First-principles data

We ran the study of doping limits (r²SCAN, against HSE06's band edges) on YSeS in Immm and found that its p-type Fermi level limit above Ev is 0.95 eV.

We ran RPA, on RPBE's structures on a rhombohedral Pd3Te8(10-11) slab in R-3, no. 148 and found that its hydrogen adsorption energy in the random phase approximation is 0.41 eV.

When tetragonal B2Mo2Ti in P4/mbm, no. 127 is calculated with DFT-r2SCAN, the crystallographic density Dx is 7.72 g/cc, the E_compound − E_competing phases is 5 meV per atom, the cohesive energy is 6.35 eV per atom and the DOS at the Fermi level is 0.21 per eV per atom.

We ran HSE06 with independent particles, at long wavelengths on Mg2GeS4 in Pnma (wavelength: 589) and found that its zero-frequency refractive index n(0) from HSE06 bands in the IPA is 2.22 and its HSE06 independent-particle birefringence in the long-wavelength limit is 0.100.

We ran DFT-r2SCAN on La32N31S in Pm-3m and found that its volume per atom is 18.9 A^3/atom.

When rhombohedral Ga2Mg2O5 in R3m, no. 160 is calculated with HSE06 with spin-orbit coupling where it matters, at 300 K, the density of states effective mass for electrons mde with the HSE06 hybrid functional is 0.30 m_0.

We ran optB86b-vdW on Rb3As in P63/mmc and found that its calculated E_gap is 0.00 eV.

When a beryllium interstitial defect (Be_i) in wurtzite indium(III) phosphide is calculated with r²SCAN+rVV10, the relaxation volume Ω_rel of an interstitial beryllium atom is 14.7 Å^3 and the difference in total cell magnetic moment (with minus without one interstitial Be atom) is 0.00 Bohr magnetons.

When the dilute limit of Cu doping in orthorhombic NTi4 in Cmmm, no. 65 is calculated with DFT-r2SCAN, the solution energy of Cu is 1.03 eV, the solution enthalpy ΔH_sol of Cu at the solid solubility limit is 1.38 eV, the volume change per Cu solute atom is -4.5 Å^3 and the solution enthalpy difference (at saturation minus from the element) is 0.35 eV.

When Ti4ZnGa11 in P4mm is calculated with DFT-r2SCAN (remark: −2.11 eV on another face), the E_ads(S) from r2SCAN is -1.80 eV.

We ran DFT-r2SCAN on Sc6Ru5Sn in Immm and found that its crystallographic density Dx is 7.21 g/cc, its E_compound − E_competing phases is -22 meV per atom, its cohesive energy is 5.54 eV per atom and its DOS at the Fermi level is 0.31 per eV per atom.

When a cubic Sc3Tl(111) slab in Pm-3m, no. 221 is calculated with DFT-r2SCAN (remark: on (111), next to Sc), the Ea(NH3* dissociation, r2SCAN) is 0.45 eV and the NH3 dissociated-state energy with the fragments next to each other (r2SCAN meta-GGA) is -3.23 eV.

When LiAg3Pt2O6 in C2/m is calculated with DFT-HSE06, the calculated minimum direct energy gap is 2.72 eV, the calculated band gap including spin-orbit coupling is 2.35 eV, the crystallographic density Dx is 8.98 g/cc and the E_compound − E_competing phases is -67 meV per atom.

When rhombohedral Mn3O6W in R-3, no. 148 is calculated with DFT-r2SCAN, the volume per atom is 11.7 A^3/atom. Experimentally, it has a volume of 11.96 Å³/atom (diffraction).

When NaNb2O4 in Pbcm is calculated with DFT-r2SCAN, the volume per atom is 12.9 A^3/atom.

We ran DFT-r2SCAN on a monoclinic Li4O8Zr3(101) slab in P2/c, no. 13 and found that its E_surf is 1.06 J/m^2.

We ran G0W0 with spin-orbit coupling on sillenite Bi12O20Ti and found that its calculated E_gap is 3.42 eV. When it is measured, the optical gap is 2.9 eV (sillenite, approximate absorption edge).

When the (0001) surface of YCrTeO6 in P-31c is calculated with r²SCAN+U, the E_surf is 1.51 J/m^2.

We ran DFT-r2SCAN on triclinic Cd16N32ReSi15 in P1, no. 1 (remark: the magnetic order is undecided) and found that its net magnetization is 0.02 Bohr magnetons per atom.

We ran DFT-HSE06 on MgZn2Se3 in Cc and found that its calculated minimum direct energy gap is 2.84 eV and its calculated band gap including spin-orbit coupling is 2.71 eV.

We ran DFT-r2SCAN on a tetragonal mercury(II) oxide(211) slab (remark: perhaps lowered by a distortion) and found that its E_surf is 0.41 J/m^2.

When tetragonal SSr2Te in P4/mmm, no. 123 is calculated with r²SCAN+rVV10, the net magnetization is 0.00 Bohr magnetons per atom.

When Ta2Nb3C4F in Cm (no spin) is calculated with DFT-r2SCAN, the volume per atom is 11.7 A^3/atom.

When rhombohedral CaPt in R-3m, no. 166 is calculated with r²SCAN+rVV10, the net magnetization is 0.00 Bohr magnetons per atom.

When tetragonal Be4CdTe5 in I-4m2, no. 119 is calculated with r²SCAN+rVV10, the volume per atom is 24.7 A^3/atom.

We ran DFT-HSE06 on Ba2GeO4 in Pnma and found that its calculated minimum direct energy gap is 5.94 eV.

When rhombohedral Al15As4CrSb12 in R3m, no. 160 is calculated with r²SCAN+rVV10, the enthalpy of formation is -0.26 eV per atom.

We ran DFT-r2SCAN on Ca2Cu4GaSi3 in P4mm and found that its volume per atom is 16.4 A^3/atom.

When trigonal Pb3SeTe2 in P-3m1, no. 164 is calculated with DFT-HSE06, the calculated E_gap is 1.00 eV.

We ran DFT-HSE06 on orthorhombic AsSbSe3 in Pnma, no. 62 and found that its calculated E_gap is 0.93 eV.

We ran r²SCAN+rVV10 on monoclinic wolframite scandium niobate and found that its calculated E_gap is 3.99 eV. When ScNbO4 (P2/c) is measured, the optical gap is 4.8 eV (from a fit with excitons, not a Tauc plot, at room temperature, by diffuse reflectance, on a powder).

When a hexagonal PdTl(10-10) slab in P63/mmc, no. 194 is calculated with DFT-r2SCAN (remark: on (10−10), O next to Tl, H to Pd), the dissociative adsorption barrier of gas-phase H2O (r2SCAN) is 0.97 eV, the Ea(H2O* dissociation, r2SCAN) is 1.27 eV and the TS energy for H2O bond scission calculated with the r2SCAN meta-GGA is 0.969 eV.